Simulation summary

Task: estimate the PBE0@PBE result for the (010) surface of GeSiO4 [Pc] (7.1 Å film).
Answer: theoretical electronic band gap 5.72 eV

Q: What does HSE06@PBE give for SnHfO<sub>3</sub> [No. 148]?
A: The theoretical electronic band gap is 3.10 eV.

Q: What does HSE06@PBE give for Cd<sub>2</sub>ZnSe<sub>2</sub>Te [No. 1]?
A: The theoretical electronic band gap is 1.43 eV.

Q: What does HSE06 hybrid DFT give for Zn<sub>3</sub>CdGe<sub>2</sub>Si<sub>2</sub>O<sub>12</sub> [No. 1]?
A: The theoretical electronic band gap is 4.43 eV.

Task: estimate the DFT (PBEsol) result for the (11-20) surface of w-BN [P63mc] (6.4 Å film).
Answer: theoretical electronic band gap 3.55 eV
When bulk BN (hexagonal, P63/mmc) is measured, the band gap is 6.4 eV (approximate).

Q: What does GLLB-SC give for a (11-20)-oriented CuPt-ordered Ga<sub>2</sub>PAs surface (6.0 Å thick film)?
A: The theoretical electronic band gap is 1.09 eV.
In the lab, bulk GaP0.5As0.5 (alloy, F-43m) shows a band gap of 2.05 eV.

Q: What does DFT-LDA give for TiRuO<sub>3</sub> [No. 161]?
A: The theoretical electronic band gap is 0.36 eV.

Q: What does HSE06 hybrid DFT give for a (100) film of LaZnSbO (about 8 Å thick (on the ordered crystal's own axes))?
A: The theoretical electronic band gap is 1.23 eV.

Q: What does DFT (PBEsol) give for ZrTa<sub>2</sub>Ga<sub>9</sub> [No. 12]?
A: The theoretical electronic band gap is 0.00 eV.

Task: estimate the rSCAN result for a (10-10)-oriented slab of niobium subcarbide (thickness t ≈ 8 Å).
Answer: theoretical electronic band gap 0.00 eV

Q: What does PBE0@PBE give for a sheet of 1T-HfSe2 [P-3m1] (1 layer)?
A: The theoretical electronic band gap is 1.98 eV.
Experimentally, bulk HfSe2 (CdI2 type, P-3m1) has a band gap of 1.13 eV (indirect, optical absorption).

Q: What does PW91 give for zinc-blende tantalum monocarbide?
A: The theoretical electronic band gap is 0.00 eV.

Task: estimate the GW (G0W0 from PBE) result for LiBiHfTiO<sub>6</sub> [No. 146].
Answer: theoretical electronic band gap 3.98 eV

Task: estimate the WC result for Lu2SeS [P4/mmm].
Answer: theoretical electronic band gap 0.00 eV

Q: What does rev-vdW-DF2 give for a 2D sheet of 10H-lead(II) iodide [No. 156] (layer number N = 1)?
A: The theoretical electronic band gap is 2.53 eV.
When PbI2 (R-3m) is measured, the band gap is 2.98 eV (film, 1 layer, scanning tunnelling spectroscopy).

Q: What does DFT (PBE) give for hexagonal lithium peroxide [No. 194]?
A: The theoretical electronic band gap is 2.04 eV.
When it is measured, the optical gap is 3.0 eV (powder, 295 K, UV/Vis diffuse reflectance).

Task: estimate the DFT (PBE) result for Hf<sub>2</sub>TiGeO<sub>8</sub> [No. 47].
Answer: theoretical electronic band gap 1.68 eV

Task: estimate the rev-vdW-DF2 result for tantalum dioxide [No. 141].
Answer: theoretical electronic band gap 0.00 eV
When TaO2 (P42/mnm) is measured, the band gap is 0.3 eV (film, spectroscopic ellipsometry).

Task: estimate the DFT (PBEsol) result for a (11-20)-oriented Mo<sub>3</sub>Ru<sub>3</sub>Co surface [No. 160] (6.7 Å thick film).
Answer: theoretical electronic band gap 0.00 eV

Task: estimate the DFT-LDA result for TaNb<sub>7</sub>C<sub>2</sub>N<sub>2</sub> [No. 6].
Answer: theoretical electronic band gap 0.00 eV

Task: estimate the GLLB-SC result for a (110)-oriented zinc-blende cadmium sulphide surface (10.4 Å thick film).
Answer: theoretical electronic band gap 3.01 eV
In the lab, bulk CdS (zincblende, F-43m) shows a band gap of 2.4 eV (300 K, direct).

Task: estimate the HSE06@PBE result for the (001) facet of galena (lead(II) sulfide) (8.8 Å thick film).
Answer: theoretical electronic band gap 1.40 eV
When bulk PbS (NaCl type, Fm-3m) is measured, the band gap is 0.42 eV.

Task: estimate the AM05 result for a (10-10)-oriented wurtzite beryllia surface [No. 186] (9.3 Å thick film).
Answer: theoretical electronic band gap 6.21 eV
In experiments on bulk BeO (wurtzite, P63mc), the band gap is 10.59 eV.

Q: What does WC give for a (111)-oriented palladium surface [No. 225] (6.7 Å thick film)?
A: The theoretical electronic band gap is 0.00 eV.
Experiment gives bulk Pd (Fm-3m) a band gap of 0 eV (a metal, no gap).